Simulation summary

zinc-blende CdTe (space group #216), at 4 gigapascals; DFT (LDA); conduction-band effective mass 0.07 m_0; vs lab value: CdTe (F-43m) at ambient pressure: electron mass = 0.11 m_e (298 K)
monoclinic NaLi2Rh3O6 (space group #12); DFT-PBEsol (remark: doubtful); conduction-band effective mass 2.08 m_0
wurtzite ZnO; GLLB-SC; conduction-band effective mass 0.24 m_0; vs lab value: electron mass = 0.3 m_e
tetragonal InGa3P4 (space group #115); PBEsol+D3 (remark: doubtful); conduction-band effective mass 0.10 m_0
β-SiC, -3.6% equibiaxial strain in (001); GFN1-xTB (tight binding); conduction-band effective mass 0.43 m_0; vs lab value: unstrained SiC (zincblende, F-43m): electron mass = 0.31 m_e
cubic HfPtSi (space group #216), +2.4% equibiaxial strain in (001), other strain components zero; AM05+SOC (remark: doubtful); conduction-band effective mass 1.12 m_0
zinc-blende GaP (space group F-43m), -2.4% biaxial strain in the (001) plane; DFT (LDA); conduction-band effective mass 0.31 m_0; vs lab value: GaP (F-43m): electron mass = 0.25 m_e (n-type, cyclotron mass, B along [100], pulsed-field cyclotron resonance)
vacancy-ordered double perovskite Cs2SnCl6, +1% equibiaxial strain in (001), other strain components zero; AM05; conduction-band effective mass 0.71 m_0